Rb3PoH (space group R-3m), neutral O interstitial, 35-atom cell by DSH => computed largest gap near EF 2.969 eV, computed occupied-unoccupied gap 2.969 eV
Ge2N2O (space group Cmc21), Re substituting for Ge, 8.33% Re by DFT-HSE06 => computed largest gap near EF 2.140 eV, computed occupied-unoccupied gap 1.761 eV, total spin magnetic moment of the cell 1 μB, highest spin moment of any atom 0.455 μB
In5Ga3N8 (space group Pm), neutral Ga-on-In antisite (site 3 of 5), 32-atom cell by DFT (LDA) => computed largest gap near EF 0.358 eV, computed occupied-unoccupied gap 0.358 eV
ScAl2B3N6 (space group Cm, no. 8), neutral V_B (site 2 of 3), 36-site supercell by HSE12 (remark: doubtful) => computed largest gap near EF 2.679 eV
CuI, sheet by HISS => computed largest gap near EF 3.885 eV, computed occupied-unoccupied gap 3.885 eV
gallium aluminum nitride Ga2AlN3 (space group Pm, no. 6), neutral V_Ga (site 4 of 4), 48-site supercell by DFT-HSE06 => computed largest gap near EF 1.468 eV, computed occupied-unoccupied gap 0.901 eV, total spin magnetic moment of the cell 3 μB, highest spin moment of any atom 0.598 μB [experiment: Ga2AlN3 (alloy, P63mc): band gap = 4.09 eV (film, photoluminescence peak)]
cadmium chromium fluoride CdCrF6 (space group R-3, no. 148), Ga_Cd, substituted fraction x = 1/4 by DFT-PBEsol => computed largest gap near EF 1.190 eV, computed occupied-unoccupied gap 0.000 eV
ZnGa2GeO6 (space group P-3m1, no. 164), neutral Ge_Ga, 40-site supercell by vdW-DF-cx => computed largest gap near EF 0.325 eV, computed occupied-unoccupied gap 0.000 eV